{"formula": "cubic ZnPtHfMg", "sg": "F-43m", "xc": "HSE12s", "remark": "without LO-TO splitting", "maximum zone-center phonon frequency (no LO-TO splitting) [1/cm]": 270}
{"formula": "Mg2Hg4Se5Te", "sg": "P3m1", "xc": "GGA-PBEsol", "remark": "without LO-TO splitting", "maximum zone-center phonon frequency (no LO-TO splitting) [1/cm]": 277}
{"formula": "tetragonal Pt2ZrMgSr", "sg": "I-4m2", "xc": "r²SCAN", "remark": "without LO-TO splitting", "maximum zone-center phonon frequency (no LO-TO splitting) [1/cm]": 296}
{"formula": "TiMo2AlC2", "sg": "P63/mmc", "xc": "PET-OMAD-S (machine-learned potential)", "remark": "without LO-TO splitting", "maximum zone-center phonon frequency (no LO-TO splitting) [1/cm]": 704, "experimental value": "highest zone-centre phonon 704.2 cm⁻¹ (powder, Raman)"}